DFT results

r2SCAN run on NaBa2Fe2N3 in C2/c finished: calculated min. direct gap = 0.873 eV
PET-OMat-S (machine-learned potential) run on SrPbZrVO6 in #216 (remark: without LO-TO splitting) finished: highest optical phonon frequency at Γ = 801 1/cm
GFN1-xTB (tight binding) run on RuO2 in P42/mnm, -3% biaxial strain in the (001) plane finished: average volume per atom = 10.1 A^3/atom [experimental value: unstrained RuO2 (P42/mnm): volume = 10.46 Å³/atom (diffraction)]
r2SCAN run on anti-CdI2-type dititanium oxide in #164 finished: near-Fermi-level density of states (DOS, window half-width ≈ 0.2 eV) = 0.323 states/eV per atom, Fermi velocity averaged over the Fermi surface = 4.237 10⁵ m/s
SevenNet-l3i5 (machine-learned potential) run on LaCoGe in #129 finished: average volume per atom = 20.8 A^3/atom [experimental value: volume = 20.60 Å³/atom (diffraction)]
MS0 run on CsRbAgBi in #40 finished: formation energy per atom = -0.36 eV atom⁻¹
r2SCAN run on Ni4Cd3Al in #139, on the lattice of Pd4Cd3Al finished: average nearest-neighbour interatomic distance = 2.724 Å, average Ni-site bond length (13 nearest neighbors) = 2.890 Å
r2SCAN run on Ta3MnO8 in Cm, on the lattice of V3MnO8 finished: average nearest-neighbour interatomic distance = 1.899 Å, first-shell ⟨d⟩ at the Ta site = 1.972 Å
LDA run on AlGaS2Te in #44 (remark: doubtful: it includes the strain energy of another functional's geometry) finished: energy relative to the ordered Pmm2 structure = 0.040 meV/atom
PBEsol run on Mg6NiGa2 in #189 finished: lowest ω_opt(Γ) (< 0 if imaginary) = 69.38 1/cm
PET-OMat-S (machine-learned potential) run on In3Cu2Co2Sb3 in P3m1 finished: elastic stiffness c44 = 38.33 GPa, ν_H = 0.330, isotropic aggregate V_P = 3.719 km s⁻¹, speed of sound (shear waves, polycrystal) = 1.875 km s⁻¹, Debye temperature from elastic constants = 230.9 K
SevenNet-0 (machine-learned potential) run on Ti3Sn in #221, -1.6% biaxial strain in the (001) plane finished: average volume per atom = 17.9 A^3/atom
OFR2 run on Hf6Co4Cu5Au in #38, at 4 GPa finished: calculated band-gap energy = 0.00 eV
r2SCAN run on AgGa3As2Te2 in #115 (remark: doubtful: the gap is so narrow that the bands may be inverted) finished: m_e* = 0.04 m_0
MACE-MPA-0 (machine-learned potential) run on MgZn4Se2Te3 in #160, -1% uniaxial strain along [11-20] finished: average volume per atom = 28.2 A^3/atom
HSE06 run on Mn6O in #162 finished: calculated band-gap energy = 0.00 eV
PBEsol run on NbVF6 in #139, +1% biaxial strain in the (110) plane finished: strain component in the direction normal to (110) = -0.142 %
r2SCAN run on MgZnSc4Se8 in #216, -0.5% biaxial strain in the (001) plane finished: ρ_calc = 4.402 g/cm³, average nearest-neighbour interatomic distance = 2.562 Å, d_min(Se–first shell) = 2.485 Å, longest Se bond length in the first coordination shell = 2.727 Å, strain component in the direction normal to (001) = 0.593 %
PET-OMat-S (machine-learned potential) run on Mg3MnO4 in #47 finished: G_H = 97.10 GPa, Young's modulus (Voigt–Reuss–Hill average) = 238.1 GPa, ν_H = 0.226, isotropic aggregate V_P = 8.358 km s⁻¹, speed of sound (shear waves, polycrystal) = 4.972 km s⁻¹, Debye temperature from elastic constants = 757.2 K
r²SCAN+D3(BJ) run on Ta2Te3 in #12 finished: cell length a = 14.60 Å, b-axis lattice constant = 3.516 Å, length of lattice vector c = 12.24 Å, ρ_calc = 9.405 g/cm³, average nearest-neighbour interatomic distance = 2.799 Å, conventional unit cell angle β = 123.2 ° [experimental value: b = 3.5, c = 12.237 Å (powder, Guinier X-ray diffraction, on the paper's own axes)]
TASK run on YbFCl in #129, at 12 GPa finished: energy at which optical absorption first reaches 10 per micrometre = 9.408 eV, 589 nm reflectivity = 7.301 %, index of refraction at 589 nm = 1.740, k (589 nm) = 0.000, index of refraction at 193 nm = 1.899, k (193 nm) = 0.000
PBEsol run on Pd8Zn2Bi in #12 finished: formation energy per atom = -0.32 eV atom⁻¹
OFR2 run on Ba2AuCuAs2 in P-6m2, at 2 GPa finished: calculated band-gap energy = 0.00 eV
HSE06 run on Hf2CSb in #194 finished: calculated band-gap energy = 0.00 eV
MACE-MPA-0 (machine-learned potential) run on Cu3AlS4 in I-42m finished: bulk modulus = 76 GPa
r2SCAN run on LaTi2BiO6 in #107 (remark: doubtful: two programs disagree under PBEsol) finished: total magnetic moment per atom = 0.14 μB per atom
MS-B86bl run on Mn3Pt in #115, +4.5% biaxial strain in the (100) plane finished: near-Fermi-level density of states (DOS, window half-width ≈ 0.4 eV) = 0.639 states/eV per atom, maximum local spin moment = 3.456 μB [experimental value: unstrained Mn3Pt (phase not stated): ordered moment = 3 μB (for Mn, 77 K, atomically ordered)]
PBEsol run on LaCe2SnO in P4/mmm finished: average volume per atom = 23.1 A^3/atom
BEEF-vdW run on FeCoPd4Ni5 in #8, -3% biaxial strain in the (001) plane finished: total magnetic moment per atom = 0.82 μB per atom
HSE06+D3(BJ) run on C14H10Al2Cl4O4 in #2 finished: average volume per atom = 13.1 A^3/atom [experimental value: volume = 13.42 Å³/atom (100 K, diffraction)]
r²SCAN+D3(BJ) run on CuAgN2C2O2 in #2, P-1 order with 100% unlike pairs finished: m_e* = 1.52 m_0
MS-PBEl run on NaLi3PtO4 in #8, Cm order with 58% unlike pairs finished: calculated band-gap energy = 0.00 eV